Q: What does r2SCAN meta-GGA give for RbNaY₂Te₄ in R3̄m, no. 166?
A: The average volume per atom is 35 A^3/atom.

Q: What does r2SCAN+D4 give for Mo₃Te₃S in R3̄, no. 148?
A: The average volume per atom is 24 A^3/atom.

Q: What does r2SCAN meta-GGA give for SnBi2 in R-3m?
A: The average volume per atom is 37 A^3/atom.

Q: What does DFT (PBE) give for Sc₃Al in Pm3̄m, no. 221?
A: The average volume per atom is 22 A^3/atom.

Q: What does r2SCAN meta-GGA give for La₂Pt₃Si₅ in Ibam, no. 72?
A: The average volume per atom is 18 A^3/atom.

In the lab, FeNbO4 (P2/c) shows a volume of 10.82 Å³/atom (diffraction).
Q: What does r2SCAN+U give for FeNbO₄ in P2/c, no. 13?
A: The average volume per atom is 12 A^3/atom.

Task: estimate the r2SCAN+rVV10 result for NaTlAg₂F₆ in P2₁/c, no. 14.
Answer: average volume per atom 14 A^3/atom

Task: estimate the DFT (PBE) result for BaAl₂ in P4/nmm, no. 129.
Answer: average volume per atom 29 A^3/atom